Compound	Space group	Functional	Result	measured
Pb₂MnO₄	P4̄2₁c, No. 114	GGA-PBEsol	lattice constant a 12.758 Å; lattice constant c 5.122 Å	a = 12.773, c = 5.142 Å (diffraction)
Ba6SbB3S12	P21/c	BEEF-vdW	lattice constant a 13.119 Å; lattice constant b 21.360 Å; lattice constant c 8.612 Å; cell angle β 102.15 degrees	-
Ti5Ge3	P63/mcm	optB88-vdW	lattice constant a 7.566 Å; lattice constant c 5.202 Å	a = 7.563, c = 5.228 Å (D8_8)
hexagonal cupric selenide	-	r²SCAN0	lattice constant a 3.996 Å; lattice constant c 17.292 Å	a = 3.938, c = 17.25 Å (klockmannite)
B2 LuPd	-	r²SCAN0	lattice constant a 3.424 Å	a = 3.422 Å (diffraction)
orthorhombic palladium diselenide	-	r²SCAN0	lattice constant a 5.698 Å; lattice constant b 5.844 Å; lattice constant c 8.429 Å	a = 5.72, b = 5.8, c = 7.67 Å (diffraction, on the paper's own axes)
zero-dimensional perovskite tetracesium lead hexabromide	R3̄c, No. 167	r²SCAN+D3	lattice constant a 13.683 Å; lattice constant c 17.308 Å	a = 13.719, c = 17.308 Å (trigonal zero-dimensional halide, powder, 298 K, hexagonal setting, synchrotron XRD)
cubic silicon hexaboride	-	GGA-PBEsol	lattice constant a 4.112 Å	a = 4.13 Å (diffraction)
CsCl-type PdAl	-	B3LYP	lattice constant a 3.089 Å	a = 3.036 Å (CsCl type, high-temperature phase)
cyclohexasulfur (elemental sulfur)	-	r²SCANh	lattice constant a 10.941 Å; lattice constant c 4.453 Å	a = 10.818, c = 4.28 Å (rhombohedral S6, hexagonal axes)
KYbSiS₄	P2₁, No. 4	r²SCAN+D4	lattice constant a 6.365 Å; lattice constant b 6.579 Å; lattice constant c 8.464 Å; cell angle β 107.63 degrees	a = 6.316, b = 6.557, c = 8.571 Å (single crystal, 298 K, single-crystal X-ray diffraction, on the paper's own axes)
Pt₂Al₃	P3̄m1, No. 164	GGA-PBE	lattice constant a 4.241 Å; lattice constant c 5.233 Å	a = 4.209 Å (hexagonal)
β-cadmium diphosphide	P4₃2₁2, No. 96	RPBE	lattice constant a 5.429 Å; lattice constant c 20.174 Å	a = 5.29, c = 19.74 Å (tetragonal, ZnP2 type)
yttrium gallium garnet (YGG)	-	HSE	lattice constant a 12.276 Å	a = 12.27 Å (garnet)
demicheleite-(Br) (bismuth thiobromide)	-	r²SCAN	lattice constant a 8.365 Å; lattice constant c 10.147 Å	a = 8.02, b = 4.01, c = 9.7 Å (diffraction, on the paper's own axes)
EuB₆ (europium hexaboride)	Pm3̄m, No. 221	HSE06+D3	lattice constant a 4.128 Å	a = 4.163 Å (cubic)